[SevenNet-0 (machine-learned potential)] ReO3-type WO₃, (110)-plane biaxial strain: +1.5%: lowest optical-branch frequency at the BZ center (negative for an imaginary mode) = -199.8 1/cm
[PET-OMat-S (machine-learned potential)] TiVGe2 (space group Cmmm): lowest optical-branch frequency at the BZ center (negative for an imaginary mode) = -49.55 1/cm
[GGA-PBE] TaC (space group #186): lowest optical-branch frequency at the BZ center (negative for an imaginary mode) = 49.22 1/cm
[PET-MAD-S 1.6 (machine-learned potential)] B3PAs2 (space group Imm2), +0.8% biaxial strain in the (100) plane: lowest optical-branch frequency at the BZ center (negative for an imaginary mode) = 183.4 1/cm
[GGA-PBEsol] ordered Ge₀.₂₅Si₀.₇₅ (space group #6): lowest optical-branch frequency at the BZ center (negative for an imaginary mode) = 73.91 1/cm
[GGA-PBEsol] A15 V3Si (space group Pm-3n), at 8 GPa: lowest optical-branch frequency at the BZ center (negative for an imaginary mode) = 107.2 1/cm
[SevenNet-0 (machine-learned potential)] Pd₅AuSn₂ (space group #38): lowest optical-branch frequency at the BZ center (negative for an imaginary mode) = 25.37 1/cm
[PET-MAD-S 1.6 (machine-learned potential)] tetragonal PbTiO₃: lowest optical-branch frequency at the BZ center (negative for an imaginary mode) = 94.26 1/cm
[GGA-PBE] HfGeN₂ (space group #123): lowest optical-branch frequency at the BZ center (negative for an imaginary mode) = -137.9 1/cm
[CHGNet 0.3.0 (machine-learned potential)] CuAu-ordered In₀.₅Ga₀.₅Sb, (001)-plane biaxial strain: +1%: lowest optical-branch frequency at the BZ center (negative for an imaginary mode) = 34.85 1/cm
[SevenNet-0 (machine-learned potential)] ScAl₃O₆ (space group #146): lowest optical-branch frequency at the BZ center (negative for an imaginary mode) = 234.8 1/cm
[SevenNet-0 (machine-learned potential)] Gd₃TiC (space group #221): lowest optical-branch frequency at the BZ center (negative for an imaginary mode) = 70.78 1/cm
[SevenNet-0 (machine-learned potential)] Ti₆C₅N (space group #164): lowest optical-branch frequency at the BZ center (negative for an imaginary mode) = 100.2 1/cm
[GGA-PBEsol] ThGa₂ (space group #191), under biaxial strain of +1.5% in the (0001) plane, other dimensions fixed: lowest optical-branch frequency at the BZ center (negative for an imaginary mode) = 33.24 1/cm
[GGA-PBEsol] NbSSe, sheet, on the lattice of MoSSe: lowest optical-branch frequency at the BZ center (negative for an imaginary mode) = 163.6 1/cm
[GGA-PBEsol] NaCl-type AgCl, under biaxial strain of +3% in the (110) plane, other dimensions fixed: lowest optical-branch frequency at the BZ center (negative for an imaginary mode) = 73.26 1/cm, average high-frequency dielectric constant = 5.268, mean long-wavelength refractive index = 2.295 [lab value: unstrained AgCl (Fm-3m): electronic permittivity = 3.97, refractive index = 2.0105 (at 1500 nm, 297 K)]